Calculated properties

compound, symmetry, experimental value, method, remark, bulk modulus [GPa]
orthorhombic Br1 Cl2 Na3, "Immm, no. 71", -, WC, -, 23
cubic N1 Sc3 Y1, "Pm-3m, no. 221", -, PET-OMat-S (machine-learned potential), -, 70
3C-SiC, F-43m, "bulk modulus = 225 GPa (β (3C), 298 K, from elastic constants)", r2SCAN, -, 227
tetragonal Cd4 Ge1 O8 Si1, "I-4, no. 82", -, MACE-MPA-0 (machine-learned potential), -, 85
VB, Fm-3m, -, PBEsol, -, 248
monoclinic Al2 Nb1 O8 Ta1, "C2, no. 5", -, MACE-MPA-0 (machine-learned potential), doubtful, 196
tetragonal Co2 Mn1 Ni1, "P4mm, no. 99", -, PET-OMat-S (machine-learned potential), -, 148
tetragonal Fe2 Mn3 Pt3, "P-4m2, no. 115", -, PET-OMat-S (machine-learned potential), not the ground state, 97
orthorhombic Co1 Cu1 Mn1 Pd1, "Pmm2, no. 25", -, MACE-MPA-0 (machine-learned potential), -, 146
cubic magnesium metastannate, "Pm-3m, no. 221", -, PBEsol, -, 143
monoclinic B2 Hf1 Ti1, "P2_1/m, no. 11", -, LDA, -, 223
tetragonal zirconium germanate, "P4/nbm, no. 125", ZrGeO4 (I41/a): bulk modulus = 238 GPa (high-pressure angle-dispersive powder X-ray diffraction), rigid-ion Morse (force field), -, 262